Calculated properties

compound; symmetry; experimental value; functional; mean atomic volume [Å³ per atom]
Br₂CdSeSn; Cmcm; -; r2SCAN+rVV10; 28.2
Ag3Cu2Au3S4; R-3m; -; r²SCAN; 19.5
Cl₃CsSc; P6₃/mmc; volume = 28.28 Å³/atom (diffraction); r²SCAN; 29.0
Cl₆InLi₃; Fmmm; -; GGA-PBEsol; 20.7
Ac₂CdO₂S₂; P4̄m2; -; r²SCAN; 22.3
RbCr2MoO8; P3m1; -; r²SCAN; 16.6
F₆NaU; Fm3̄m; -; r²SCAN; 20.6
Br₆KLuRb₂; Pc; -; r2SCAN+rVV10; 36.1